First-principles data

Calculations on CaRuNiGa2 (I-4m2) with MACE-MPA-0 (machine-learned potential) yield an average volume per atom of 18.2 Å³ per atom.

With DFT (r2SCAN), we obtain for SnCo3Ge2 (P6/mmm) an average volume per atom of 14.3 Å³ per atom.

Calculations on Ag2HgGeS3Te (Cm) with DFT (PBEsol) yield an average volume per atom of 24.2 Å³ per atom.

With PET-OMat-S (machine-learned potential), we obtain for RuNiCuAl2 (I4mm) an average volume per atom of 12.7 Å³ per atom.

Calculations on MnNiAl2 (P4/mmm) with DFT (r2SCAN) (remark: doubtful) yield an average volume per atom of 12.7 Å³ per atom.

Calculations on ordered ScTi3As0.5P1.5 (Amm2) with PET-OMAD-S (machine-learned potential) yield an average volume per atom of 15.5 Å³ per atom.

Calculations on SrAgVTe3 (P2_1/m) with DFT (PBEsol) yield an average volume per atom of 26.0 Å³ per atom.

Calculations on CaCuP2 (Cmcm) with MACE-MPA-0 (machine-learned potential) yield an average volume per atom of 17.6 Å³ per atom.

With DFT (PBEsol), we obtain for ordered Cu2HgSiTe1.5S2.5 (Pm) an average volume per atom of 21.8 Å³ per atom.

With SevenNet-l3i5 (machine-learned potential), we obtain for La3BiSe2 (P-3m1) an average volume per atom of 31.0 Å³ per atom.

Calculations on GaBiV2O8 (P-1) with DFT (r2SCAN) yield an average volume per atom of 11.7 Å³ per atom.

Calculations on ordered IrBiTe0.75S0.25 (R3) with DFT (r2SCAN) yield an average volume per atom of 22.8 Å³ per atom.

Calculations on CaScCuSe3 (P2_1/m) with DFT (r2SCAN) yield an average volume per atom of 22.1 Å³ per atom.

With DFT (PBEsol), we obtain for Ti3RhZn2 (P4mm) an average volume per atom of 14.9 Å³ per atom.

Calculations on Sr2AgCuBiAs (Cm) with DFT (r2SCAN) yield an average volume per atom of 26.4 Å³ per atom.

With DFT (r2SCAN), we obtain for rhombohedral KO3I (R3m) an average volume per atom of 17.6 Å³ per atom. Measurements on KO3I (P1) find a volume of 17.76 Å³/atom (diffraction).

Calculations on BaNiZnGe2 (F222) with SevenNet-0 (machine-learned potential) yield an average volume per atom of 20.6 Å³ per atom.

Calculations on Ga2BAs2Sb (Imm2) with BEEF-vdW yield an average volume per atom of 22.1 Å³ per atom.

With MACE-MPA-0 (machine-learned potential), we obtain for NaTmS2 (R-3m) an average volume per atom of 22.5 Å³ per atom. As measured, it has a volume of 21.88 Å³/atom (293 K, diffraction).

With DFT (PBEsol), we obtain for Li3BiO4 (Fmmm) (remark: doubtful: it relaxed to a cell whose proportions differ from the given one's by over 8%) an average volume per atom of 9.9 Å³ per atom.

With DFT (PBEsol), we obtain for Fe10B4GaGe (I422) an average volume per atom of 9.9 Å³ per atom.

With DFT (r2SCAN), we obtain for La5Pb2O12 (C2/m) an average volume per atom of 16.5 Å³ per atom.

Calculations on SrSe (P6_3/mmc) with hybrid DFT (HSE06) yield an average volume per atom of 30.9 Å³ per atom. Experimentally, SrSe (Fm-3m) has a volume of 30.23 Å³/atom (diffraction).

With hybrid DFT (HSE06), we obtain for Sc2S3 (R-3c) an average volume per atom of 21.1 Å³ per atom.